Computed values

PaU4O10 [I4/m, no. 87] was studied in HSE06, where its calculated band-gap energy equals 0.00 eV.
AuSb2As [Cm, no. 8] was studied in HSE06, where its calculated band-gap energy equals 0.00 eV.
Cs2Mn3ScF12 [R-3m, no. 166] was studied in HSE06, where its calculated band-gap energy equals 0.00 eV.
dravite (NaMg3Al6Si6O18(BO3)3(OH)4) was studied in HSE06, where its calculated band-gap energy equals 6.80 eV.
Within r2SCAN, MgZrZn4 [P6/mmm, no. 191] is found to have a calculated band-gap energy of 0.00 eV.
Within HSE06, ScPTe [Pnma] is found to have a calculated band-gap energy of 0.10 eV.
Within HSE06, Ca2Nb2O7 [C2/m] is found to have a calculated band-gap energy of 5.71 eV. Measurements on Ca2Nb2O7 (phase not stated) find a band gap of 4.3 eV (powder).
Within HSE06, SrPb3F8 [I4/mmm, no. 139] is found to have a calculated band-gap energy of 5.97 eV.
Within HSE06, Ni6Ir2Si [C2/m] is found to have a calculated band-gap energy of 0.00 eV.
Within HSE06, Pt2NiSi [Fmmm, no. 69] is found to have a calculated band-gap energy of 0.00 eV.
PdC8O2N2H10I2 [P-1, no. 2] was studied in HSE06, where its calculated band-gap energy equals 3.45 eV.
Within r²SCAN+rVV10, C9H13Cl2CuN3 [P-1] is found to have a calculated band-gap energy of 1.66 eV.
Within HSE06, NbVFe2Sb2 [Pm, no. 6] is found to have a calculated band-gap energy of 0.19 eV.
Within HSE06, Na4Cu(P3O9)2·4H2O [P-1, no. 2] is found to have a calculated band-gap energy of 4.80 eV.
Rb3FeO3 [C2/m, no. 12] was studied in HSE06, where its calculated band-gap energy equals 3.51 eV.
Within HSE06, Ca2AuP [Amm2, no. 38] is found to have a calculated band-gap energy of 0.00 eV.
Within HSE06, RuRhCuSi [F-43m] is found to have a calculated band-gap energy of 0.00 eV.
Ra2La2MnW2O12 [R-3m, no. 166] was studied in HSE06, where its calculated band-gap energy equals 2.56 eV.
CsNdNb2O7 [Pmc2_1, no. 26] was studied in HSE06 (remark: 4f levels left out), where its calculated band-gap energy equals 4.07 eV. In experiments on CsNdNb2O7 (phase not stated), the band gap is 3.64 eV (powder).
Eu2IrGa3 [P63/mmc] was studied in r2SCAN, where its calculated band-gap energy equals 0.00 eV. As measured, it has a band gap of 0 eV (metallic, no gap).
Within r2SCAN, ZrCr2Al4 [I4/mmm, no. 139] is found to have a calculated band-gap energy of 0.00 eV.
K6Mn3Br14 [P3, no. 143] was studied in HSE06, where its calculated band-gap energy equals 0.67 eV.
Within HSE06, LaEuCuO4 [I4mm, no. 107] is found to have a calculated band-gap energy of 2.37 eV.
Within HSE06, MgNiP2O7 [P2_1/c, no. 14] is found to have a calculated band-gap energy of 5.76 eV.